{"compound": "Bi3SbSeTe5", "space_group": "#8", "method": "PBE+D3", "V/N [A^3/atom]": 33.5}
{"compound": "double perovskite Ba2CdWO6", "space_group": "Fm-3m", "method": "hybrid DFT (HSE06)", "calculated bandgap [eV]": 4.51}
{"compound": "La2CoO4", "space_group": "I4/mmm", "system": "+1% biaxial strain in the (001) plane", "method": "DFT (PBEsol)", "total magnetic moment per atom [Bohr magnetons per atom]": 0.24}
{"compound": "Fe3Ni2", "space_group": "#69", "method": "MACE-MPA-0 (machine-learned potential)", "Voigt–Reuss–Hill shear modulus [GPa]": 54.76, "VRH Young's modulus [GPa]": 149.8, "Poisson's ratio (Voigt–Reuss–Hill average)": 0.368, "polycrystalline longitudinal sound velocity [km/s]": 5.677, "polycrystalline transverse sound velocity [km/s]": 2.594, "Debye temperature from elastic constants [K]": 384.2, "experiment": "Fe0.60Ni0.40 (alloy, Fm-3m): shear modulus 72 GPa (paramagnetic-state modulus)"}
{"compound": "CsCl-type TiRu", "method": "rSCAN", "V/N [A^3/atom]": 14.4, "experiment": "volume 14.42 Å³/atom (diffraction)"}
{"compound": "FeVAs2", "space_group": "#164", "method": "PET-OMat-S (machine-learned potential)", "heat of formation [eV per atom]": -0.25}
{"compound": "InTe", "system": "sheet", "method": "DFT (PBE)", "remark": "without LO-TO splitting", "highest optical phonon frequency at Γ [cm-1]": 195}
{"compound": "AgYO2", "space_group": "#194", "system": "-1.5% biaxial strain in the (11-20) plane", "method": "PET-OMAD-S (machine-learned potential)", "V/N [A^3/atom]": 15.9}
{"compound": "Ba2ZrSnO6", "space_group": "P4/mmm", "method": "DFT (PBEsol)", "V/N [A^3/atom]": 14.4}
{"compound": "ScZn4", "space_group": "#139", "method": "DFT (PBEsol)", "DOS at EF [states/eV per atom]": 0.256}
{"compound": "HfTaMoSi6", "space_group": "#3", "method": "DFT (PBEsol)", "DOS near EF (about ±0.2 eV) [states/eV per atom]": 0.287}
{"compound": "ordered Pd2Ge0.5Si0.5", "space_group": "#187", "system": "at 2.5 GPa", "method": "DFT (PBEsol)", "a-axis lattice constant [angstrom]": 4.200, "lattice constant c [angstrom]": 5.535, "density [g/cm^3]": 10.34, "mean nearest-neighbour distance [angstrom]": 2.528, "mean distance between the Pd site and its first-shell neighbors [angstrom]": 2.744}
{"compound": "hexagonal Ni2In", "space_group": "P63/mmc", "method": "DFT (PBE)", "heat of formation [eV per atom]": -0.03}
{"compound": "β-MoGe2", "space_group": "#139", "system": "+2.4% shear strain between [100] and [001]", "method": "r2SCAN+rVV10", "DOS near EF (about ±0.2 eV) [states/eV per atom]": 0.160, "mean magnitude of the group velocity on the Fermi surface [10⁵ m/s]": 4.195}
{"compound": "MoAg", "space_group": "#166", "method": "PW91", "V/N [A^3/atom]": 16.6}
{"compound": "half-Heusler TiCoAs", "system": "at 2.5 GPa", "method": "GW (G0W0@PBE)", "calculated direct band gap [eV]": 2.209}